DFT results

Within BEEF-vdW, CdTiBr6 in R-3, No. 148 is found to have a mean atomic volume of 30.3 Å³ per atom.

Within r²SCAN, RbYS2 in P63/mmc is found to have a mean atomic volume of 27.4 Å³ per atom. In experiments on RbYS2 (R-3m), the volume is 26.95 Å³/atom (302 K, diffraction).

YNi3Al4 in Im-3m, No. 229 was studied in PET-OMAD-S (machine-learned potential), where its mean atomic volume equals 14.8 Å³ per atom.

MgBe2N2 in P-3m1 was studied in r²SCAN, where its mean atomic volume equals 7.6 Å³ per atom. As measured, it has a volume of 7.70 Å³/atom (diffraction).